Computed values

| formula | symmetry | case | method | volume [A^3/atom] | measured |
|---|---|---|---|---|---|
| InBP2 | R-3m | - | r²SCAN | 15.9 | - |
| SiGe | P-3m1 | +1.2% uniaxial strain along [0001] | Tersoff (force field) | 21.4 | - |
| gamma-MgAgSb | - | - | DFT-LDA | 21.9 | MgAgSb (I-4c2): volume = 22.27 Å³/atom (diffraction) |
| MgGeO3 ilmenite | - | P = 12 GPa | PET-OMAD-S (machine-learned potential) | 9.2 | MgGeO3 (R-3) at ambient pressure: volume = 9.67 Å³/atom (diffraction) |
| ZnTe | - | P = 1.5 GPa | GGA-PBEsol | 27.2 | ZnTe (F-43m) at ambient pressure: volume = 28.22 Å³/atom (diffraction) |
| O3-NaScO2 | - | P = 8 GPa | GGA-PBEsol | 10.8 | NaScO2 (R-3m) at ambient pressure: volume = 11.77 Å³/atom (diffraction) |
| rock-salt TiC | Fm-3m | at 6 GPa | DFT-LDA | 9.5 | TiC (Fm-3m) at ambient pressure: volume = 10.13 Å³/atom (diffraction) |
| VGeSi | I4mm | - | PET-OMAD-S (machine-learned potential) | 13.4 | - |
| hcp Sc | - | - | r²SCAN | 24.9 | volume = 25.00 Å³/atom (diffraction) |
| loellingite FeAs2 | - | P = 20 GPa | rev-vdW-DF2 | 13.8 | FeAs2 (Pnnm) at ambient pressure: volume = 15.24 Å³/atom (diffraction) |
| ZnSiN2 | R3m | (0001)-plane biaxial strain: -1.5% | vdW-DF | 10.9 | - |
| GaAs | - | - | PET-MAD-S 1.6+D3(BJ) (machine-learned potential) | 22.4 | volume = 22.59 Å³/atom (diffraction) |